Simulation summary

With DFT (PBEsol), we obtain for HgSSi [Pmn2_1] an atomic volume of 21 Å^3/atom.
With DFT-LDA, we obtain for AsCaMg2P [P3m1] an atomic volume of 21 Å^3/atom.
Calculations on CuAuCdGeS3Te [P1] (at 2 GPa) with r2SCAN+D3(BJ) yield an atomic volume of 22 Å^3/atom.
Calculations on AuF6Fe [R-3] with DFT (PBEsol) yield an atomic volume of 15 Å^3/atom.
Calculations on CsCaCO3F [P-6m2] with SevenNet-0 (machine-learned potential) yield an atomic volume of 17 Å^3/atom. Experimentally, CsCaCO3F (P-62m) has a volume of 16.19 Å³/atom (293 K, diffraction).
Calculations on CdGaSSb [R3m] ((11-20) in-plane biaxial strain of -2.4%) with MS-PBEl yield an atomic volume of 27 Å^3/atom.
With HSE06 hybrid DFT, we obtain for BaCdGaPd [R3m] an atomic volume of 27 Å^3/atom.
With r2SCAN meta-GGA, we obtain for ferroelectric LiO3Ta (under 15 GPa) an atomic volume of 10 Å^3/atom. Experimentally, LiO3Ta (R3c) at ambient pressure has a volume of 10.57 Å³/atom (293 K, diffraction).